ordered Al$_{0.5}$In$_{0.5}$ in P4/mmm by PBEsol -> density of states N(E) averaged over approximately E$_{F}$ ± 0.2 eV 0.419 states/eV per atom, Fermi-surface average of v$_{F}$ 14.69 10⁵ m/s
titanium rhenium sulfide (TiReS$_{4}$) in P$\bar{6}$m2 by rev-vdW-DF2 -> density of states N(E) averaged over approximately E$_{F}$ ± 0.2 eV 0.714 states/eV per atom
Co$_{2}$NiIn intermetallic in I4/mmm by r2SCAN -> density of states N(E) averaged over approximately E$_{F}$ ± 0.2 eV 0.730 states/eV per atom, Fermi-surface average of v$_{F}$ 3.681 10⁵ m/s, DOS spin polarization near E$_{F}$ -55.16 %, highest spin moment of any atom 1.860 μB
ordered Sn$_{0.125}$Si$_{0.875}$C in P3m1, -3% strain along the [0001] axis, no transverse cell relaxation by HSE06@PBE -> calculated E$_{g}$^dir 3.705 eV
BaAg2O2 in I41/amd by HSE06@PBE -> calculated E$_{g}$^dir 3.109 eV
Cu3CoNi2P3 in Amm2 by PBE -> lattice parameter along the a axis 3.527 angstrom, b-axis lattice constant 10.25 angstrom, cell length c 5.912 angstrom, ρ$_{calc}$ 7.142 g/cm^3, avg. NN distance r$_{NN}$ 2.297 angstrom, d$_{min}$(P–first shell) 2.206 angstrom
lithium copper fluoride (Li$_{3}$CuF$_{6}$) in Pna2$_{1}$ by SevenNet-0 (machine-learned potential) -> E$_{f}$ -2.31 eV/atom
alpha-cristobalite silicon dioxide, [110] axis strained uniaxially by -1% by PBE -> average volume per atom 15.0 Å^3/atom; vs experiment: unstrained SiO2 (P41212): volume = 14.27 Å³/atom (296 K, diffraction)
WTi$_{3}$Si$_{2}$Ge$_{2}$ in Pmm2 by PET-OMAD-S (machine-learned potential) -> Hill shear modulus 66.68 GPa, aggregate Young's modulus Y (VRH) 173.9 GPa, Poisson's ratio (Hill) 0.304, longitudinal acoustic velocity (polycrystalline average) 5.683 km s⁻¹, polycrystalline shear wave velocity 3.014 km s⁻¹, elastic Debye temperature θ$_{D}$ 407.1 K
Ga$_{6}$Se$_{5}$S in Cm by rev-vdW-DF2 -> calculated bandgap 0.78 eV
gold palladium germanide (AuPd$_{2}$Ge) in Fm$\bar{3}$m by PBE -> density of states N(E) averaged over approximately E$_{F}$ ± 0.2 eV 0.603 states/eV per atom, Fermi-surface average of v$_{F}$ 5.793 10⁵ m/s
Ga$_{3}$P$_{2}$As in P$\bar{4}$m2, [100] axis strained uniaxially by +2.25% by GLLB-SC -> calculated bandgap 1.87 eV
FeAl (iron monoaluminide) in Pm$\bar{3}$m by r2SCAN -> density of states N(E) averaged over approximately E$_{F}$ ± 0.2 eV 1.016 states/eV per atom, Fermi-surface average of v$_{F}$ 3.238 10⁵ m/s, DOS spin polarization near E$_{F}$ -82.39 %, highest spin moment of any atom 0.836 μB; vs experiment: ordered moment = 0 μB (for Fe)
ordered Hg$_{0.25}$Mg$_{0.75}$S$_{0.75}$Se$_{0.25}$ in P3m1 by PBEsol -> calculated E$_{g}$^dir 0.713 eV
Cd4Zn2SSe5 in P3m1, -1% biaxial strain in the (0001) plane by Stillinger-Weber (force field) -> average volume per atom 25.1 Å^3/atom
hafnium titanium nitride (Hf$_{5}$TiN$_{6}$) in P4/mmm, [100] axis strained uniaxially by +2% by PBEsol -> density of states N(E) averaged over approximately E$_{F}$ ± 0.4 eV 0.337 states/eV per atom, elastic strain energy 4.980 meV/atom, longitudinal stress in uniaxial tension (+) or compression (−) 7.295 GPa
ordered Al$_{0.75}$In$_{0.25}$Sb in P$\bar{4}$3m by PBE -> ρ$_{calc}$ 4.477 g/cm^3, avg. NN distance r$_{NN}$ 2.725 angstrom, lattice parameter along the a axis 6.327 angstrom, average Sb-site bond length (4 nearest neighbors) 2.741 angstrom
MnBi$_{2}$Se$_{2}$Te$_{2}$ in R3m, biaxial ε$_{∥}$ = +2%, (0001) plane by MACE-MPA-0+D3(BJ) (machine-learned potential) -> average volume per atom 28.7 Å^3/atom
scandium ruthenium nickel oxide (ScRuNi$_{2}$O$_{6}$) in R3 by PET-OMat-S (machine-learned potential) (remark: not the ground state) -> C$_{44}$ 84.52 GPa, Poisson's ratio (Hill) 0.309, longitudinal acoustic velocity (polycrystalline average) 7.030 km s⁻¹, polycrystalline shear wave velocity 3.693 km s⁻¹, elastic Debye temperature θ$_{D}$ 555.0 K
rocksalt tin antimonide by PBEsol+SOC -> density of states N(E) averaged over approximately E$_{F}$ ± 0.2 eV 0.457 states/eV per atom, Fermi-surface average of v$_{F}$ 12.96 10⁵ m/s
NbP (niobium monophosphide) in I4$_{1}$md by PBE (remark: without LO-TO splitting) -> highest-frequency Γ mode without LO–TO splitting 382 cm^-1; vs experiment: highest zone-centre phonon = 389.2 cm⁻¹ (non-centrosymmetric body-centred tetragonal (NbAs type), single crystal, 300 K, polarized micro-Raman)
barium calcium vanadium oxide (BaCaVO$_{4}$) in I4mm, lattice parameters set to SrCaVO$_{4}$ values by PBEsol -> density of states N(E) averaged over approximately E$_{F}$ ± 0.2 eV 0.321 states/eV per atom, DOS spin polarization near E$_{F}$ 80.24 %, highest spin moment of any atom 0.679 μB
NiAs-type CoS in P63/mmc by PBEsol -> density of states N(E) averaged over approximately E$_{F}$ ± 0.2 eV 0.783 states/eV per atom, Fermi-surface average of v$_{F}$ 3.144 10⁵ m/s
RuCo2NiSi8 in Cm by PBEsol -> density of states N(E) averaged over approximately E$_{F}$ ± 0.4 eV 0.351 states/eV per atom